r2SCAN gives Ca5CuIn4 [P4/mmm] an absorption of a small sphere in water (400 to 700 nm) of 28 μm²/μm³ and an absorption of a small sphere in water (700 to 1350 nm) of 6.0 μm²/μm³.

r2SCAN+rVV10 predicts that K2LaSmS4 [P2/m] has an electron density of states mass of 0.88 m_e, an effective density of conduction states at 300 K of 2.1e+19 per cm³, a distance to the next conduction band of 0.06 eV, a hole mass of 1.2 m_e, a hole density of states mass of 1.8 m_e and an effective density of valence states at 300 K of 6.1e+19 per cm³.

r2SCAN+rVV10 predicts that Pb2O3 [Cmcm] has a bulk modulus of 85 GPa.

r2SCAN predicts that SrMgAgIn2 [Imm2] has a quadrupole coupling size (Mg) of 1.70 MHz, a highest NQR line (Mg) of 0.490 MHz, a field gradient Vzz (Ag) of 5.53 ×10²¹ V/m² and a field gradient's asymmetry (Ag) of 0.38.

r2SCAN+rVV10 gives SrPdBr4 [I-4m2] a field gradient Vzz (Sr) of -1.17 ×10²¹ V/m², a field gradient's asymmetry (Sr) of 0.00, a quadrupole coupling size (Sr) of 8.59 MHz, a highest NQR line (Sr) of 1.43 MHz, a field gradient Vzz (Br) of 36.1 ×10²¹ V/m² and a field gradient's asymmetry (Br) of 0.64.

r2SCAN predicts that La2C2F [C2/c] has a field gradient Vzz (F) of -1.60 ×10²¹ V/m² and a field gradient's asymmetry (F) of 0.53.

r2SCAN + spin-orbit coupling gives cubic calcium titanate [Pm-3m] a r2SCAN gap with the coupling of 2.31 eV. In experiments on CaTiO3 (Pnma), the band gap is 3.4 eV (single crystal).

r2SCAN+rVV10 gives LiPuI3 [P21/m] a hole mass (along b) of 0.90 m_e, a hole mass (at 7° from c) of 6.9 m_e and a hole mass (at 7° from the normal to the bc plane) of 16 m_e.

r2SCAN predicts that Zr2Pd4Au3 [C2/m] has an elastic constant (C46) of -0.9 GPa.

r2SCAN+rVV10 gives SiBCNH3Cl5 [P21/m] an electrons per atom (filled shells, Si 3p) of 1.2, a band centre from the valence band top (filled shells, Si 3p) of -4.21 eV, an electrons per atom (filled shells, B 2p) of 1.4, a band centre from the valence band top (filled shells, B 2p) of -3.87 eV, an electrons per atom (filled shells, C 2p) of 3.1 and a band centre from the valence band top (filled shells, C 2p) of -3.97 eV.

r2SCAN+rVV10 gives TlSr2YBr8 [P2/m] an energy of formation of -2.02 eV/atom.

r2SCAN+rVV10 gives Ba5BiI5 [C2/m] a plasma frequency of 2.53 eV, a rms Fermi velocity of 5.23 ×10⁵ m/s, a resistivity times mean free path of 42.0 ×10⁻¹⁶ Ω m², a lowest plasma frequency of 1.99 eV, a highest plasma frequency of 3.00 eV and a resistivity times mean free path along best axis of 30.7 ×10⁻¹⁶ Ω m².

r2SCAN shifted to the HSE06 gap predicts that K2SrOsO6 [I4/m] has a calculated onset above band gap of 0.43 eV, an onset of direct absorption at 10 per μm of 3.08 eV, a direct absorption at 589 nm of 0.00 per μm and an efficiency of an ideal solar cell 0.5 μm thick by direct absorption of 8.9 %.

r2SCAN+rVV10 gives PS2 [C2] a nearest neighbours (S–S) of 2.07 Å and a nearest neighbours (P–S) of 2.13 Å.

r2SCAN+U gives MgMnF4 [C2/c] a bulk over shear modulus of 2.23, a longitudinal sound speed of 6.07 km/s, a transverse sound speed of 3.22 km/s, a mean sound speed of 3.59 km/s, a Debye temperature of 475 K and a minimum lattice thermal conductivity of 1.4 W/(m K).

r2SCAN predicts that YMoRu [Imma] has an elastic constant (C44) of 41.9 GPa, an elastic constant (C55) of 34.1 GPa and an elastic constant (C66) of 25.9 GPa.